DFT results

CuNbO3 in C2/m, +1% biaxial strain in the (001) plane by r2SCAN+rVV10+SOC -> V/N 13.5 Å³ per atom; vs measured: unstrained CuNbO3 (C2/m): volume = 13.54 Å³/atom (diffraction)
PbGe5 in Imm2 by PBEsol -> θ_D from the mean sound velocity 260.9 K
CGe3Si2 in Imm2, -0.5% biaxial strain in the (001) plane by HSE06 (remark: without LO-TO splitting) -> maximum zone-center phonon frequency (no LO-TO splitting) 674 cm-1
RuO4 (ruthenium tetraoxide) in I-42m, at 3 GPa by vdW-DF-C09 -> lowest zone-centre optic mode frequency (negative when imaginary) 144.7 cm-1